Calculations on Ba<sub>2</sub>LaSbO<sub>6</sub> (R-3) (ε<sub>biax</sub> = +2% in the (0001) plane, all other strains zero) with PBE0@PBE yield a calculated minimum vertical band gap of 6.016 eV.

Measurements on TiTe2 (P-3m1) find a volume of 26.76 Å³/atom (diffraction). With DFT-PBE, we obtain for 1T-titanium ditelluride (P-3m1) a V/N of 27.7 Å^3/atom.

With MACE-MPA-0 (machine-learned potential), we obtain for Cu2CdZnO4 (Pm) a min. optical phonon freq. at Γ (imag. as negative) of 51.93 cm-1.

With PET-OMat-S (machine-learned potential), we obtain for HfVSi<sub>4</sub> (Amm2) ([100], [010] shear strain component = +4.5%) an E<sub>strain</sub> of 10.01 meV/atom and a shear stress of 4.794 GPa.

With DFT-PBEsol, we obtain for half-Heusler TiRuSb a formation energy per atom of -0.44 eV per atom.

With DFT (r2SCAN), we obtain for WCrO<sub>4</sub> (P-42<sub>1</sub>m) ((110) plane strained biaxially by +3%) a calculated minimum vertical band gap of 0.305 eV.

Calculations on Mg<sub>5</sub>Sn<sub>2</sub>O<sub>7</sub> (C2/m) with DFT (r2SCAN) yield a formation energy per atom of -2.33 eV per atom.

With DFT (LDA), we obtain for MgCd<sub>2</sub>SSe<sub>2</sub> (Imm2) a formation energy per atom of -0.81 eV per atom.

Calculations on WVSe2Te2 (P-6m2) (on the lattice of WMoSe2Te2) with DFT (r2SCAN) yield an electronic density of states near the Fermi level (within about 0.2 eV) of 0.246 states/eV per atom, a spin polarisation of the electronic states near the Fermi level of 35.72 % and a largest on-site spin moment of 1.198 μ_B.

With SevenNet-l3i5 (machine-learned potential), we obtain for ordered Zr<sub>0.25</sub>Ti<sub>0.75</sub>Si<sub>2</sub> (C222) a formation energy per atom of -0.56 eV per atom.

Calculations on Zr3RuN4 (P-6m2) with DFT-PBE yield a calculated band gap E<sub>g</sub> of 0.00 eV.

Calculations on Au<sub>10</sub>CdSn (C2) ((001) plane strained biaxially by +1.5%) with DFT-PBEsol yield an electronic density of states near the Fermi level (within about 0.4 eV) of 0.284 states/eV per atom, an E<sub>strain</sub> of 3.381 meV/atom and an average in-plane stress (σ<sub>xx</sub> + σ<sub>yy</sub>)/2 (tensile > 0) of 2.152 GPa.

Calculations on a two-dimensional crystal of In<sub>3</sub>GaSe<sub>3</sub>S (ε<sub>biax</sub> = -0.75% in plane) with DFT (r2SCAN) (remark: doubtful) yield an ionization energy of 6.25 eV.

Measurements on TiN (Fm-3m) find a = 4.23 Å and a density of 5.39 g/cm³ (cubic, 298 K, from lattice constants). Calculations on titanium nitride (TiN) with DFT-PBEsol yield a lattice parameter a of 4.206 angstrom, a density of 5.522 g/cm3, a nearest-neighbor distance averaged over all atoms of 2.103 angstrom, a minimum distance from N to its nearest neighbors of 2.103 angstrom and a maximum distance from N to its first-shell neighbors of 2.103 angstrom.

With SCAN, we obtain for SrPbZr<sub>2</sub>O<sub>6</sub> (P4/mmm) a calculated minimum vertical band gap of 3.421 eV.

When HfO2 (Fm-3m) is measured, the volume is 11.15 Å³/atom (diffraction). Calculations on cubic hafnium oxide (Fm-3m) with AM05 yield a V/N of 10.5 Å^3/atom.